{"compound": "mercury chromite", "space_group": "I41/amd", "system": "(100) biaxial strain, ε = -3%", "method": "DFT-HSE06", "calculated lowest direct bandgap [eV]": 3.106, "maximum site-projected spin moment [Bohr magnetons]": 2.455, "energy relative to the unstrained structure [meV atom⁻¹]": 17.85, "average in-plane stress (tensile positive) [GPa]": -8.226, "experimental value": "HgCr2O4 (Fd-3m): ordered moment = 1.74 μB (for Cr, assuming a single magnetic phase, at a low temperature, by neutron diffraction, on a polycrystal)"}